B2 cobalt aluminide (Pm-3m) | MACE-MPA-0 (machine-learned potential) | longitudinal wave velocity of the polycrystalline aggregate 7.476 km/s | transverse elastic wave velocity in the polycrystal 4.340 km/s | elastic Debye temperature θ_D 633.7 K; vs experiment: Debye temperature 630 K (calorimetric, adiabatic low-temperature calorimetry)
rock salt indium nitride (Fm-3m) | DFT-PBE | longitudinal wave velocity of the polycrystalline aggregate 5.898 km/s | transverse elastic wave velocity in the polycrystal 3.419 km/s | elastic Debye temperature θ_D 477.8 K; vs experiment: InN (wurtzite, P63mc): Debye temperature 660 K (calorimetric, calorimetry)